Calculated properties

* TaAs$_{2}$ (tantalum diarsenide) (I4/mmm): PBE+D3(BJ) (remark: without LO-TO splitting) top zone-centre optical mode 227 cm^-1 [measured: TaAs2 (C2/m): highest zone-centre phonon = 286 cm⁻¹ (by Raman scattering, on a single crystal)]
* Sr$_{2}$HfTiO$_{6}$ (I4/m), (001)-plane biaxial strain: -1.5%, cell clamped out of plane: PBEsol avg. in-plane stress (+ = tension) -6.051 GPa
* ScAlSi (P-6m2): r²SCAN theoretical bandgap 0.00 eV
* NiV$_{3}$O$_{6}$F$_{2}$ (Amm2): PBE+U cell length a 12.27 Å, lattice parameter b 6.257 Å, cell length c 6.794 Å